First-principles data

formula; symmetry; system; method; remark; magnetization M [μB per atom]; lab value
Co2Pt7; P-31m; -; BLYP; -; 0.67; -
Co2CuIn4; C2/m, no. 12; -; HSE06; -; 0.48; -
V2CrN; P63/mmc; on the lattice of Ti2CrN; optPBE-vdW; -; 0.47; -
CuO8S2Zn; C2/m, no. 12; +2.25% biaxial strain in the (001) plane; HSE06; -; 0.08; -
Ag2Co3Ti2; R3m, no. 160; -; r2SCAN; doubtful: two programs disagree under PBEsol; 0.71; -
F3GaV; Pm-3m, no. 221; -; MS1; -; 0.00; -
SSeU; Pnma, no. 62; -; MVS; doubtful: the run may have ended in a false, metastable or unconverged electronic or spin state; 0.67; saturation moment per atom 0.5 μB (magnetisation)
Fe3Pd3Mn2; Pmmm; -; mBEEF; not the ground state; 2.29; -
AgCoRu2; P4/mmm, no. 123; on the lattice of CoRu2Cu; BLYP+SOC; doubtful; 0.15; -
CuNiO2; R-3m, no. 166; -; MS0; -; 0.25; -
Mg4MnSe4Te; I-4, no. 82; -; TM; -; 0.50; -
MgMn4Se2Te3; I-4m2; spins ferromagnetic; HSE06; -; 2.00; -
Cs2Eu2AsSb; P4mm; -; HSE06; -; 2.33; -
Mn3STe2; P3m1; -; r2SCAN; -; 2.49; -
CuMnO2; P-1, no. 2; -; PBEsol+SOC; -; 0.00; -
PuS; P63/mmc, no. 194; started as NiAs type; r2SCAN; -; 2.97; -
CrCu5; Cmmm, no. 65; on the lattice of CrPt5; PBEsol; -; 0.70; -
MnO4; P2/m; spins alternating (100) planes; HSE06+D3(BJ); -; 0.00; -
MgNiO2; Pmmm, no. 47; -; WC; -; 0.00; -
AlFeLa2O6; P4/mmm, no. 123; -; LDA; -; 0.42; -
F6InMnV; P312, no. 149; -1.2% uniaxial strain along [11-20]; HSE06; -; 0.78; -
CoIO6Rb; P312, no. 149; -; PBEsol; -; 0.11; -
MnAl; Pm-3m; -; PBEsol; -; 0.93; -
CaCoP2Rh; I-4m2, no. 119; at 8 GPa; r2SCAN; -; 0.21; -